formula & space group & system & experiment & method & remark & result \\
\hline
TaMnCoAl & F-43m, #216 & at 4.5 GPa & - & r²SCAN & without LO-TO splitting & ω_max(Γ) 354 cm^-1 \\
In2PSb & R3m, #160 & - & - & r²SCAN & - & atomic volume 30.3 Å³ per atom \\
BaCd2Sb & P4mm, #99 & - & - & GGA-PBEsol & - & bulk modulus K 34 GPa \\
Pb2SSe2Te & P3m1, #156 & - & - & LDA & doubtful: it includes the strain energy of another functional's geometry & formation energy per atom -0.07 eV per atom \\
AgTlSe2O8 & C2/m, #12 & - & - & r²SCAN & - & lowest Γ-point phonon frequency excluding acoustic modes (imaginary reported as negative) 36.77 cm^-1 \\
Zr3SSeTe4 & P3m1, #156 & ε_biax = +2% in the (0001) plane, all other strains zero & - & LDA & - & mean density of states in a window of roughly ±0.2 eV centred on EF 0.260 states/eV per atom; strain energy per atom 7.005 meV per atom; average in-plane stress (tensile positive) 2.088 GPa \\
Mg3N2 (trimagnesium dinitride) & P63/mmc, #194 & ε_biax = -2.25% in the (0001) plane, all other strains zero & - & HSE & without LO-TO splitting & ω_max(Γ) 708 cm^-1 \\
IrCu8 & I4/mmm, #139 & -1.5% [110] uniaxial strain & - & r²SCAN & without LO-TO splitting & ω_max(Γ) 245 cm^-1 \\
La2AsTe & R-3m, #166 & biaxially strained by +1% in the (11-20) plane & - & LDA & - & atomic volume 30.5 Å³ per atom \\
HgSiTe & P3m1, #156 & - & - & rVV10 & - & atomic volume 28.1 Å³ per atom \\
CsAgAlF6 & C2 & - & CsAgAlF6 (Pnma): volume 15.37 Å³/atom (diffraction) & GGA-PBEsol & - & atomic volume 18.4 Å³ per atom \\
RuIr3 & Cmmm, #65 & - & - & r²SCAN & - & theoretical VBM–CBM gap 0.00 eV \\
KSrTlCl6 & P312, #149 & - & - & MACE-MPA-0 (machine-learned potential) & - & atomic volume 34.0 Å³ per atom \\
Ba4PtP & P2/m, #10 & biaxially strained by +1% in the (010) plane & - & HSE & without LO-TO splitting & ω_max(Γ) 204 cm^-1 \\
MgHfSiO5 & Cc, #9 & at 4 GPa & - & optB88-vdW & - & theoretical VBM–CBM gap 4.61 eV \\
MgZnO2 & Pmmn, #59 & biaxially strained by +1.5% in the (100) plane & - & rigid-ion Morse (force field) & - & atomic volume 9.5 Å³ per atom \\
TiMo2Ir & F-43m, #216 & - & - & GGA-PBEsol & - & elastic stiffness coefficient c44 103.4 GPa; free-carrier plasma energy averaged over all directions 4.227 eV; direction-averaged ρλ 10.92 10⁻¹⁶ Ω m²; ν (Hill average) 0.323; speed of sound (longitudinal, polycrystalline) 5.807 km s⁻¹; polycrystalline transverse sound velocity 2.970 km s⁻¹ \\
VRu2 & Immm, #71 & ε_biax = +1.6% in the (100) plane, all other strains zero & - & rev-vdW-DF2 & - & theoretical VBM–CBM gap 0.00 eV \\
MgTlInZnF6 & F-43m, #216 & - & - & HISS+SOC & - & theoretical VBM–CBM gap 4.11 eV \\
Y3AuAg2 & P-3m1, #164 & - & - & HSE & - & mean density of states in a window of roughly ±0.2 eV centred on EF 0.538 states/eV per atom; G_VRH 31.86 GPa; aggregate Young's modulus Y (VRH) 83.63 GPa; elastic stiffness coefficient c11 118.6 GPa; elastic stiffness coefficient c12 54.93 GPa; elastic stiffness coefficient c13 50.33 GPa \\
Co5As & Cmmm, #65 & - & - & GGA-PBEsol & - & total magnetic moment per atom 0.99 μB per atom \\
SrBi2Ga2O7 & R32, #155 & - & - & r²SCAN & - & atomic volume 17.3 Å³ per atom \\
NiCuP2 & P-3m1, #164 & - & - & r²SCAN & - & lowest Γ-point phonon frequency excluding acoustic modes (imaginary reported as negative) 79.55 cm^-1 \\
LuVSe4 & I41/a, #88 & - & - & r²SCAN-L & - & theoretical VBM–CBM gap 0.18 eV \\
Na4CsI5 & Immm, #71 & - & - & GGA-PBEsol & - & directionally averaged hole effective mass (harmonic mean) 1.020 m_0 \\
ScCo2Sn & Fm-3m & at 20 GPa & ScCo2Sn (Fm-3m) at ambient pressure: ordered moment 0.55 μB (for Co, magnetization at 5 K) & optB86b-vdW & - & mean density of states in a window of roughly ±0.2 eV centred on EF 0.407 states/eV per atom; average band velocity magnitude at EF 3.753 10⁵ m/s; spin polarization near the Fermi level 59.34 %; maximum local spin moment 0.569 Bohr magnetons \\
trigonal barium silicide & - & at 0.5 GPa & - & GGA-PBEsol & - & mean density of states in a window of roughly ±0.2 eV centred on EF 0.378 states/eV per atom; average band velocity magnitude at EF 5.773 10⁵ m/s; G_VRH 40.73 GPa; aggregate Young's modulus Y (VRH) 99.69 GPa; elastic stiffness coefficient c11 123.7 GPa; elastic stiffness coefficient c12 39.20 GPa \\
Ba2SeH2 & I4/mmm, #139 & - & - & r²SCAN & doubtful & directionally averaged hole effective mass (harmonic mean) 2.374 m_0 \\
MgHfZrAg & P4mm, #99 & - & - & PET-OMat-S (machine-learned potential) & without LO-TO splitting & ω_max(Γ) 214 cm^-1 \\
Rb2NaZnF6 & Fm-3m, #225 & - & - & GGA-PBEsol & - & formation energy per atom -2.41 eV per atom \\
Mg5ZnS2Se2Te2 & P1, #1 & - & - & GGA-PBEsol & - & formation energy per atom -1.03 eV per atom \\
In2Ga2AlAs5 & I-4m2, #119 & ε_biax = +1.6% in the (001) plane, all other strains zero & - & GGA-PBEsol & - & strain energy per atom 5.424 meV per atom; average in-plane stress (tensile positive) 2.115 GPa \\